Calculated properties

Q: What does PET-OMat-S (machine-learned potential) give for InBSb₂ (P4̄m2, #115) (+2% uniaxial strain along [100], other dimensions held) (remark: without LO-TO splitting)?
A: The highest-frequency Γ mode without LO–TO splitting is 472 cm⁻¹.

Task: estimate the DFT-r2SCAN result for Al2In2P3As (P3m1) (remark: without LO-TO splitting).
Answer: highest-frequency Γ mode without LO–TO splitting 436 cm⁻¹

Q: What does r2SCAN+rVV10 give for In₄BAsP₂Sb₂ (Cm, #8)?
A: The enthalpy of formation is -0.13 eV/atom.

Task: estimate the DFT-PBEsol result for BaMgO2 (P4/mmm) (remark: doubtful: the cell and its end members may not have kept one structure).
Answer: energy relative to the composition-weighted average of MgO and BaO in their Fm3̄m forms 601.4 meV/atom

Q: What does DFT-HSE06 give for V₂NbSb (Ama2, #40) (on the lattice of Ti2NbSb)?
A: The density of electronic states g(E) within roughly 0.2 eV on either side of the Fermi level is 0.282 states/eV per atom.

Task: estimate the DFT-r2SCAN result for Hf₂TiCN₂ (I4/mmm, #139).
Answer: unit cell dimension a 3.138 Å, c lattice constant 13.66 Å, density 10.98 g/cm3 and mean NN distance 2.201 Å

Task: estimate the BEEF-vdW result for Sc₂AgIn (Fm3̄m, #225).
Answer: softest optical mode frequency at q = 0 (negative if unstable) 76.94 cm⁻¹

When unstrained AlP (F-43m) is measured, the smallest direct gap is 3.6 eV (298 K).
Task: estimate the DFT-HSE06 result for AlP (P4₂/mnm, #136) (on the lattice of AlAs).
Answer: calculated direct gap E_g,dir 2.635 eV

Q: What does DFT-HSE06 give for MnFeAuC (P2/m, #10) (remark: doubtful)?
A: The average volume per atom is 12.5 Å³ per atom.

Q: What does DFT-r2SCAN give for Ca₂PdAu (Fm3̄m, #225) (+0.5% biaxial strain in the (110) plane)?
A: The average volume per atom is 22.7 Å³ per atom.

Task: estimate the r2SCAN+SOC result for SrAgF₄ (I4/mcm, #140) (on the lattice of CaAgF4).
Answer: density of electronic states g(E) within roughly 0.4 eV on either side of the Fermi level 0.458 states/eV per atom

Task: estimate the PET-OMAD-S (machine-learned potential) result for CGe₈Si₃ (P3m1, #156).
Answer: softest optical mode frequency at q = 0 (negative if unstable) 41.32 cm⁻¹

Q: What does DFT-PBEsol give for Li₄AgAu₃Se₄ (C2/m, #12) (on the lattice of Li4AgAu3S4) (remark: without LO-TO splitting)?
A: The highest-frequency Γ mode without LO–TO splitting is 472 cm⁻¹.

Q: What does DFT-PBEsol give for Ga₅As₄Sb (Cm, #8)?
A: The softest optical mode frequency at q = 0 (negative if unstable) is 52.79 cm⁻¹.

Q: What does r2SCAN+D3(BJ)-ATM give for MgIn₂ZrN₄ (I4̄2m, #121) (remark: without LO-TO splitting)?
A: The highest-frequency Γ mode without LO–TO splitting is 694 cm⁻¹.

In experiments on WSSe (alloy, P63/mmc), the optical gap is 1.77 eV (1 layer, micro-photoluminescence peak).
Task: estimate the DFT (LDA) result for WSSe (R3m, #160).
Answer: calculated direct gap E_g,dir 1.864 eV

Q: What does DFT-HSE06 give for PdTe5 (P2/m)?
A: The softest optical mode frequency at q = 0 (negative if unstable) is 43.71 cm⁻¹.

Task: estimate the MACE-MPA-0 (machine-learned potential) result for C15 LaIr₂ (remark: without LO-TO splitting).
Answer: highest-frequency Γ mode without LO–TO splitting 190 cm⁻¹

Task: estimate the DFT-r2SCAN result for anti-K2NiF4-type Ca₄P₂O.
Answer: calculated energy gap 1.62 eV

Q: What does MS2 give for ZrPtSi₂ (R3̄m, #166)?
A: The enthalpy of formation is -0.63 eV/atom.

Task: estimate the DFT-PBEsol result for Pt₃Ga (Fmmm, #69).
Answer: density of electronic states g(E) within roughly 0.4 eV on either side of the Fermi level 0.861 states/eV per atom and highest zone-center phonon frequency of the computed cell 193.2 cm⁻¹

Task: estimate the DFT-r2SCAN result for BeCuInSe₃ (Cm, #8) (on the lattice of BeCuGaSe3).
Answer: mean NN distance 2.266 Å and mean In-site bond distance (CN = 4) 2.551 Å

Task: estimate the DFT-PBEsol result for Ba6NaCd2In3 (Immm) (+2% biaxial strain in the (010) plane, other dimensions held).
Answer: softest optical mode frequency at q = 0 (negative if unstable) 23.58 cm⁻¹

Q: What does DFT-r2SCAN give for Sn₂Bi₂S₅ (Cm, #8)?
A: The average bond length from S to its 4 closest atoms is 2.830 Å.